compound  symmetry  expt.  method  remark  VRH Poisson's ratio  longitudinal sound velocity v$_l$ (polycrystalline) [km/s]  transverse sound velocity v$_t$ of the polycrystalline aggregate [km/s]  θ$_D$ from the mean sound velocity [K]
Fe  Fm$\bar{3}$m, No. 225  Fe (Im-3m): Poisson's ratio 0.3 (polycrystalline average), longitudinal speed of sound 5.85 km/s (293 K, isotropic solid), transverse speed of sound 3240 m/s (293 K); Fe (α, Im-3m): Debye temperature 470 K  DFT (PBEsol)  doubtful  0.245  7.871  4.573  704.2
3C-Ag  -  Poisson's ratio 0.37 (polycrystal, 295 K), longitudinal speed of sound 3.7 km/s (isotropic material), transverse speed of sound 1690 m/s, or 1.69 km/s (fcc), Debye temperature 212 K  DFT (PBE)  -  0.361  3.567  1.662  213.3
AlCo$_3$  Pm$\bar{3}$m, No. 221  -  DFT-LDA  -  0.325  6.695  3.407  521.0
ScAlIn$_2$O$_6$  Cm, No. 8  -  MACE-MPA-0 (machine-learned potential)  -  0.243  5.268  3.069  431.3